Simulation summary

RPBE predicts that zinc germanium nitride (space group R3̄m) (+2.4% (0001) biaxial strain, out-of-plane dimension fixed) has a hole effective mass mh* harmonically averaged over directions of 0.671 m_0, a total energy per atom referenced to zero strain of 16.42 meV atom⁻¹ and a mean biaxial stress (tension positive) of 10.39 GPa. rVV10 predicts that potassium lanthanum sulfide (space group R3̄m) (under 4.5 GPa) has a hole effective mass mh* harmonically averaged over directions of 0.718 m_0. DFT-r2SCAN gives rock-salt SrS (space group Fm-3m) (+1.5% biaxial strain in the (001) plane, other dimensions held) a hole effective mass mh* harmonically averaged over directions of 0.573 m_0, a total energy per atom referenced to zero strain of 4.713 meV atom⁻¹ and a mean biaxial stress (tension positive) of 1.874 GPa. DFT-PBEsol predicts that AlB₂N₂P (space group I4̄m2) (-1.2% equibiaxial strain in (001)) has a hole effective mass mh* harmonically averaged over directions of 0.355 m_0, a G_VRH of 169.1 GPa, a Hill-averaged Young's modulus of 407.5 GPa, an elastic constant C11 of 497.0 GPa and an elastic constant C12 of 39.30 GPa. DFT-PBEsol predicts that GaAl2P2N (space group I-4m2) has a hole effective mass mh* harmonically averaged over directions of 0.258 m_0, a G_VRH of 58.50 GPa, a Hill-averaged Young's modulus of 148.8 GPa, an elastic constant C11 of 209.6 GPa and an elastic constant C12 of 57.79 GPa. DFT-PBEsol gives titanium orthosilicate (space group I4̄m2) (remark: doubtful) a hole effective mass mh* harmonically averaged over directions of 4.008 m_0. DFT (LDA) predicts that zinc silicon nitride (space group R3̄m) has a hole effective mass mh* harmonically averaged over directions of 0.663 m_0. GLLB-SC predicts that zinc blende aluminum antimonide (under uniaxial strain of +2.25% in the [111] direction, other dimensions fixed) has a hole effective mass mh* harmonically averaged over directions of 0.214 m_0. When unstrained AlSb (F-43m) is measured, the hole mass is 0.39 m_e. DFT-PBEsol gives rock salt barium sulfide (space group Fm3̄m) (-0.5% equibiaxial strain in (001)) a hole effective mass mh* harmonically averaged over directions of 0.543 m_0, a G_VRH of 26.40 GPa, a Hill-averaged Young's modulus of 67.01 GPa, a total energy per atom referenced to zero strain of 0.677 meV atom⁻¹ and a mean biaxial stress (tension positive) of -0.601 GPa. DFT-PBE predicts that ScAlN2 (space group P4/mmm) has a hole effective mass mh* harmonically averaged over directions of 0.287 m_0. LAK gives Al₂InP₃ (space group P3m1) a hole effective mass mh* harmonically averaged over directions of 0.369 m_0. DFT (LDA) gives AlBN2 (space group R3m) (+3% biaxial strain in the (0001) plane, other dimensions held) a hole effective mass mh* harmonically averaged over directions of 0.779 m_0, a total energy per atom referenced to zero strain of 26.90 meV atom⁻¹ and a mean biaxial stress (tension positive) of 17.07 GPa. AM05 predicts that GeSi₃ (space group P3m1) (-1.6% equibiaxial strain in (0001)) (remark: doubtful: the gap is so narrow that the bands may be inverted) has a hole effective mass mh* harmonically averaged over directions of 0.214 m_0. DFT-PBE gives B4 zinc oxide (-1% equibiaxial strain in (0001)) a hole effective mass mh* harmonically averaged over directions of 0.402 m_0, a total energy per atom referenced to zero strain of 1.744 meV atom⁻¹ and a mean biaxial stress (tension positive) of -2.209 GPa. When unstrained ZnO (wurtzite, P63mc) is measured, the hole mass is 0.59 m_e (single value). DFT-PBE predicts that Al2PSb (space group P-4m2) (at 2 GPa) has a hole effective mass mh* harmonically averaged over directions of 0.244 m_0. DFT-PBEsol predicts that Mg₄NaK₃Sb₄ (space group I4mm) (remark: doubtful) has a hole effective mass mh* harmonically averaged over directions of 0.309 m_0. DFT-PBEsol predicts that 2H-LiNbS2 (space group P63/mmc) (at 3 GPa) has a hole effective mass mh* harmonically averaged over directions of 0.562 m_0. DFT-PBEsol gives barium carbonate (space group R3m) (under uniaxial strain of +4.5% in the [0001] direction) (remark: doubtful) a hole effective mass mh* harmonically averaged over directions of 2.364 m_0. DFT-r2SCAN predicts that Au2S (space group Pn-3m) (at 2 GPa) has a hole effective mass mh* harmonically averaged over directions of 0.453 m_0. DFT-PBE predicts that zinc blende cadmium telluride (+1% (001) biaxial strain, out-of-plane dimension fixed) has a hole effective mass mh* harmonically averaged over directions of 0.133 m_0, a total energy per atom referenced to zero strain of 1.440 meV atom⁻¹ and a mean biaxial stress (tension positive) of 0.741 GPa. Measurements on unstrained CdTe (F-43m) find a hole mass of 0.72 mₑ (of the heavy hole). RPBE gives cubic calcium fluoride (under 10 GPa) a hole effective mass mh* harmonically averaged over directions of 1.957 m_0. DFT-PBEsol gives antifluorite sodium selenide (remark: doubtful) a hole effective mass mh* harmonically averaged over directions of 0.730 m_0. rSCAN predicts that zinc blende indium phosphide (under 4 GPa) has a hole effective mass mh* harmonically averaged over directions of 0.189 m_0. Measurements on InP (F-43m) at ambient pressure find a hole mass of 0.4 m_e (averaged). DFT-PBE predicts that ZnMg₃O₄ (space group Pm3̄m) (-1% equibiaxial strain in (001)) (remark: doubtful) has a hole effective mass mh* harmonically averaged over directions of 0.932 m_0. GFN1-xTB (tight binding) gives 3C-silicon carbide (+4.5% equibiaxial strain in (110)) a hole effective mass mh* harmonically averaged over directions of 0.768 m_0, a total energy per atom referenced to zero strain of 61.40 meV atom⁻¹ and a mean biaxial stress (tension positive) of 18.14 GPa. Experimentally, unstrained SiC (3C, F-43m) has a hole mass of 0.45 m_e. DFT-r2SCAN predicts that antifluorite sodium telluride has a hole effective mass mh* harmonically averaged over directions of 0.736 m_0. GLLB-SC predicts that CuScS₂ (space group P3m1) (under uniaxial strain of -0.8% in the [0001] direction) has a hole effective mass mh* harmonically averaged over directions of 0.611 m_0. GLLB-SC gives CdMgSe₂ (space group P3m1) (using the MgZnSe₂ cell parameters) a hole effective mass mh* harmonically averaged over directions of 0.459 m_0. LDA (VWN) gives cubic potassium bismuthide (under 1.5 GPa) (remark: doubtful) a hole effective mass mh* harmonically averaged over directions of 0.194 m_0. DFT-PBEsol predicts that Cd₄TeS₃ (space group Cm) has a hole effective mass mh* harmonically averaged over directions of 0.214 m_0, a G_VRH of 15.66 GPa, a Hill-averaged Young's modulus of 42.83 GPa, an ω_max(Γ) of the simulation cell of 279.0 cm⁻¹, an E_mix (ref. CdS and CdTe, both P63mc) of 33.63 meV atom⁻¹ and a polycrystalline Poisson's ratio ν (Hill average) of 0.367. DFT (LDA) predicts that AlBNP (space group P3m1) has a hole effective mass mh* harmonically averaged over directions of 0.404 m_0. TPSS gives magnesium aluminate spinel (-4.5% (001) biaxial strain, out-of-plane dimension fixed) a hole effective mass mh* harmonically averaged over directions of 1.986 m_0, a total energy per atom referenced to zero strain of 57.06 meV atom⁻¹ and a mean biaxial stress (tension positive) of -22.67 GPa.